Formula; Symmetry; Case; lab value; Functional; Remark; Result
Cu₂F₄Fe; P4₁22; -; -; PBE+U; -; "length of lattice vector a 6.468 Å; length of lattice vector c 9.752 Å"
sudburyite (palladium antimonide); -; -; volume 20.10 Å³/atom (diffraction); PBEsol; -; mean atomic volume 20.1 A^3/atom
Ge₃N₈Zr₃; R3; +2% biaxial strain in the (0001) plane, other dimensions held; -; GLLB-SC; -; calculated band gap 3.42 eV
Bi₃GeSbTe₇; P3m1; +2.4% uniaxial strain along [11-20]; -; rev-vdW-DF2; -; calculated smallest direct gap 0.233 eV
AgCoZn₂; P4/mmm; -; -; PBE; -; average Fermi velocity 4.753 10⁵ m/s
AlInO₃; P6₃/mmc; -; -; PBEsol; -; mean atomic volume 10.9 A^3/atom
VNb2TaO8; Cmm2; -1.5% biaxial strain in the (001) plane; -; PET-OMat-S (machine-learned potential); -; "strain energy Es 5.154 meV atom⁻¹; average in-plane stress (tensile positive) -4.490 GPa"
KCuVN2; P-4m2; +2% uniaxial strain along [110], other dimensions held; -; PBEsol; -; "DOS near EF (about ±0.2 eV) 0.386 states/eV per atom; spin polarization near the Fermi level 54.94 %; largest local magnetic moment (spin contribution) 0.905 μ_B; strain energy Es 3.721 meV atom⁻¹; uniaxial stress (tension positive) 4.297 GPa"
boron nitride (BN); -; 2D sheet; -; r2SCAN; -; calculated band gap 5.24 eV
C₂GePb; R3m; -; -; r²SCAN+rVV10; -; "calculated density 8.257 g/cc; average nearest-neighbor distance ⟨dNN⟩ 2.050 Å; length of lattice vector a 3.428 Å; length of lattice vector c 18.02 Å; ⟨dNN⟩ (Pb site, 3-fold coordination) 2.215 Å"
MoReSe₄; -; 2D sheet, on the lattice of MoReS4; -; r2SCAN; -; WF 4.36 eV
H₂LiN; Pccn; -; -; MACE-MPA-0+D3(BJ) (machine-learned potential); -; ΔE (vs. I4̄ phase) 20.67 meV atom⁻¹
hafnium carbide (HfC); P6₃mc; -0.5% biaxial strain in the (0001) plane; -; PBE; without LO-TO splitting; highest phonon wavenumber at q = 0 (without LO–TO splitting) 657 cm^-1
rhombohedral bismuth selenide; R3̄m; -; volume 28.38 Å³/atom (diffraction); PBEsol+D3; -; mean atomic volume 27.1 A^3/atom
KS₃Ta; R3m; -; -; TPSS; -; harmonic mean of the directional hole effective masses 0.677 m_0
GeO₈Ti₃; P312; -3% uniaxial strain along [0001]; -; GFN1-xTB (tight binding); -; "harmonic mean of the directional hole effective masses 2.326 m_0; strain energy Es 4.433 meV atom⁻¹; uniaxial stress (tension positive) -2.240 GPa"